Crystal  Space group  System  Theory  Remark  Result  experimental value
wolframite indium tantalate  -  uniaxial [010] strain of -0.5%  r²SCAN+SOC  -  calculated direct gap E_g,dir 4.432 eV  -
ordered Ge0.5Si0.5O2  I41md  uniaxial [110] strain of -2%  GW (G₀W₀@r²SCAN)  -  calculated direct gap E_g,dir 6.197 eV  -
SrPtTeO6  P312  -  r²SCAN+D3(BJ)  -  calculated direct gap E_g,dir 2.846 eV  -
PbFI  P4/nmm  -  vdW-DF3-opt1  doubtful: it relaxed to a cell whose proportions differ from the given one's by over 8%  calculated direct gap E_g,dir 1.666 eV  -
monoclinic lanthanum niobate  -  ε_biax = -2.4% in the (001) plane  DD-PBE0  -  calculated direct gap E_g,dir 5.842 eV  unstrained LaNbO4 (monoclinic fergusonite, C2/c): band gap 4.35 eV (powder, UV-vis diffuse reflectance)
cesium scandium oxide CsScO2  P63/mmc  fixed CsLuO2 cell  PBEsol  -  calculated direct gap E_g,dir 2.801 eV  -
VPtGa intermetallic  F-43m  fixed NbPtGa cell  TPSSh  -  calculated direct gap E_g,dir 0.900 eV  -
CdZn4Se4Te  Imm2  -  PBE0  -  calculated direct gap E_g,dir 2.288 eV  -
SiAsS  P-1  uniaxial ε_[100] = +2.4%, ε_⊥ = 0  HSE06+D3  -  calculated direct gap E_g,dir 2.623 eV; elastic strain energy 1.076 meV atom⁻¹; uniaxial stress (+ tensile, − compressive) 0.686 GPa  -
ZnAl2Se4  P-42m  -0.75% uniaxial strain along [110]  PBEsol  -  calculated direct gap E_g,dir 2.069 eV  unstrained ZnAl2Se4 (I-4): band gap 3.52 eV (13 K, optical energy gap)
Al4InP3Se3  Pmm2  -  r²SCAN+D3(BJ)-ATM  -  calculated direct gap E_g,dir 1.642 eV  -
Li3Cl2At  Imm2  ε_biax = +1.2% in the (001) plane  HISS  -  calculated direct gap E_g,dir 4.660 eV  -